DFT results

MACE-MPA-0 (machine-learned potential) run on Ag3 As2 K3 in R-3m, #166 finished: cell volume per atom = 29 Å³/atom; vs observed: volume 27.64 Å³/atom (diffraction)
HSE12 run on S1 Ti2 in P6_3/mmc, #194 finished: cell volume per atom = 16 Å³/atom; vs observed: S1 Ti2 (Pnnm): volume 14.72 Å³/atom (diffraction)
r²SCAN+SOC run on Al4 Ir1 Si2 Sr1 in P4/mmm, #123 finished: cell volume per atom = 18 Å³/atom
DFT (LDA) run on rock-salt MgSe in Fm-3m, -3% uniaxial strain along [111] finished: cell volume per atom = 20 Å³/atom